Simulation summary

rhombohedral Bi was studied in DFT (PBE), where its average volume per atom equals 36.8 Å³/atom. Experimentally, it has a volume of 35.38 Å³/atom (diffraction).

Ti2V2Si3Ge (space group Pm) (uniaxial strain ∥ [010]: -1%) was studied in PET-OMat-S (machine-learned potential), where its average volume per atom equals 14.3 Å³/atom.